Calculated properties

According to r2SCANh, Ba7Cu16CrO16 (barium copper chromium oxide) in I-42m, #121 has a volume of 16 Å³ per atom.

At the vdW-DF-cx level, Ca18ScGa17Se18S27 in P3m1, #156 shows a volume of 24 Å³ per atom.

According to r2SCAN+rVV10, BaMg2P2 (barium magnesium phosphide) in P-3m1, #164 has a volume of 25 Å³ per atom.

In experiments on FeSn2 (I4/mcm), the volume is 18.92 Å³/atom (295 K, diffraction). According to r²SCAN, FeSn2 (iron distannide) in Fddd, #70 has a volume of 20 Å³ per atom.

According to r²SCAN, Zr3Al3N (zirconium aluminum nitride) in Fd-3m, #227 has a volume of 16 Å³ per atom.

According to r2SCAN+rVV10, PrSeBr in P2_1/c, #14 has a volume of 31 Å³ per atom.

As measured, ErCoGa (Pnma) has a volume of 17.64 Å³/atom (diffraction). According to PBEsol, ErCoGa intermetallic in Pnma, #62 has a volume of 17 Å³ per atom.

At the r²SCAN level, LiZn2Ga intermetallic in Fm-3m, #225 shows a volume of 14 Å³ per atom.

According to r²SCAN, ThW2Si2C in P4/mmm has a volume of 16 Å³ per atom.

At the r²SCAN level, Sr23MgNb4O32 (strontium magnesium niobium oxide) in Cm, #8 shows a volume of 17 Å³ per atom.

When WRh3 (P63/mmc) is measured, the volume is 14.00 Å³/atom (diffraction). At the r²SCAN level, WRh3 intermetallic in P6_3/mmc, #194 shows a volume of 14 Å³ per atom.

At the r²SCAN level, OsSi2 (osmium disilicide) in Cmce, #64 shows a volume of 14 Å³ per atom.